First-principles data

1. Eu2GeN2O2 (space group P-3m1, #164): DFT-PBEsol atomic volume 16.0 Å³ per atom
2. Nb3CrC3 (space group R3m, #160), +1.5% biaxial strain in the (0001) plane: PET-MAD-S 1.6 (machine-learned potential) atomic volume 11.8 Å³ per atom
3. Zr2V2B3 (space group C2/m, #12): DFT-r2SCAN atomic volume 13.7 Å³ per atom
4. Au3BiSe4 (space group I-42m, #121): DFT-PBEsol atomic volume 27.2 Å³ per atom
5. X2-Y2SiO5 (space group C2/c), +0.5% biaxial strain in the (010) plane: PET-MAD-S 1.6 (machine-learned potential) atomic volume 13.5 Å³ per atom; vs measured: unstrained Y2SiO5 (C2/c): volume = 13.32 Å³/atom (diffraction)
6. CdZrN2 (space group I4_1/amd, #141), +0.5% uniaxial strain along [001]: DFT-PBEsol atomic volume 12.7 Å³ per atom
7. Hf4CoP (space group P4/mcc, #124): DFT-r2SCAN atomic volume 17.7 Å³ per atom
8. ZrNiGe4 (space group P4/mmm), +2% biaxial strain in the (001) plane: DFT-PBEsol atomic volume 17.7 Å³ per atom
9. Ge2Bi2Se5 (space group Cm, #8): DFT-r2SCAN atomic volume 28.2 Å³ per atom
10. C12H4F4Cl2Se2 (space group P-1, #2), -0.5% uniaxial strain along [010]: HSE06+D3 atomic volume 14.0 Å³ per atom
11. ZnSiPAs (space group Cc, #9): DFT-r2SCAN atomic volume 20.1 Å³ per atom
12. Zr4SnTe10 (space group C2/m, #12): rev-vdW-DF2 atomic volume 30.6 Å³ per atom
13. Hg4LaZn (space group Pmma, #51): DFT-PBEsol atomic volume 22.8 Å³ per atom
14. BAl2P2As (space group P3m1): WC atomic volume 18.2 Å³ per atom
15. NiCd3 (space group Pm-3m, #221): DFT-PBEsol atomic volume 17.2 Å³ per atom
16. Zn4Cd6SeSTe8 (space group P1, #1), -1% biaxial strain in the (001) plane: DFT-PBEsol atomic volume 29.7 Å³ per atom